{"formula": "Ge2Bi2Se2Te3", "sg": "No. 8", "xc": "PBEsol", "average volume per atom [Å³ per atom]": 29.4}
{"formula": "HfPtSi2", "sg": "No. 31", "xc": "PBE", "average volume per atom [Å³ per atom]": 15.7}
{"formula": "Sr2HfZrS4O2", "sg": "No. 12", "xc": "MACE-MPA-0 (machine-learned potential)", "average volume per atom [Å³ per atom]": 20.3}
{"formula": "Al2InGa5As8", "sg": "No. 8", "xc": "MACE-MPA-0 (machine-learned potential)", "average volume per atom [Å³ per atom]": 24.3}
{"formula": "ordered Hf0.5Ti0.5O2", "sg": "No. 109", "xc": "PBE+U+D3(BJ)", "average volume per atom [Å³ per atom]": 11.6}
{"formula": "Nb4NiSn", "sg": "No. 124", "xc": "BLYP", "average volume per atom [Å³ per atom]": 18.8}
{"formula": "Na6AsPSe8", "sg": "P-4", "xc": "PET-OMAD-S (machine-learned potential)", "average volume per atom [Å³ per atom]": 24.0}
{"formula": "tetragonal NaTaO3", "xc": "PBE", "average volume per atom [Å³ per atom]": 12.0, "observed": "NaTaO3 (Pnma): volume = 12.54 Å³/atom (diffraction)"}
{"formula": "K2Na2SiGeAs4", "sg": "C2", "xc": "PET-OMAD-S (machine-learned potential)", "average volume per atom [Å³ per atom]": 27.3}
{"formula": "WTi3C4", "sg": "No. 12", "xc": "rev-vdW-DF2", "average volume per atom [Å³ per atom]": 10.1}
{"formula": "NaSb", "sg": "No. 14", "xc": "SevenNet-0 (machine-learned potential)", "average volume per atom [Å³ per atom]": 30.6, "observed": "volume = 29.80 Å³/atom (diffraction)"}
{"formula": "Pb3SnS4", "sg": "P4/mmm", "xc": "MACE-MPA-0 (machine-learned potential)", "average volume per atom [Å³ per atom]": 26.7}
{"formula": "FeNiHf2O6", "sg": "No. 146", "xc": "PBEsol", "average volume per atom [Å³ per atom]": 11.2}
{"formula": "Sn2Si2Ge3C", "sg": "Fmm2", "xc": "PBE", "average volume per atom [Å³ per atom]": 21.8}
{"formula": "Fe2B", "sg": "I4/mcm", "xc": "PBEsol", "average volume per atom [Å³ per atom]": 8.6, "observed": "volume = 9.24 Å³/atom (diffraction)"}
{"formula": "ordered Ta0.5Nb0.5P", "sg": "No. 8", "xc": "PBEsol", "average volume per atom [Å³ per atom]": 15.5}
{"formula": "Na2LiCu3Cl6", "sg": "No. 157", "xc": "PBE+U", "average volume per atom [Å³ per atom]": 23.2}
{"formula": "Zn6Se2STe3", "sg": "No. 157", "xc": "r2SCAN+SOC", "average volume per atom [Å³ per atom]": 25.1}
{"formula": "NbW2CN2", "sg": "No. 187", "xc": "LDA", "average volume per atom [Å³ per atom]": 10.2}
{"formula": "YScTa2O8", "sg": "No. 3", "xc": "PBEsol", "average volume per atom [Å³ per atom]": 12.0}
{"formula": "PdSeS", "sg": "No. 14", "xc": "MACE-MPA-0 (machine-learned potential)", "remark": "doubtful: it relaxed to a cell whose proportions differ from the given one's by over 8%", "average volume per atom [Å³ per atom]": 23.4}
{"formula": "MnPS3", "sg": "C2/m", "xc": "r2SCAN+rVV10", "remark": "not the ground state", "average volume per atom [Å³ per atom]": 20.5}
{"formula": "Cs2PbCdBr6", "sg": "No. 123", "xc": "PET-OMat-S (machine-learned potential)", "average volume per atom [Å³ per atom]": 39.3}
{"formula": "RuNiSi2", "sg": "No. 4", "xc": "PBEsol", "average volume per atom [Å³ per atom]": 12.0}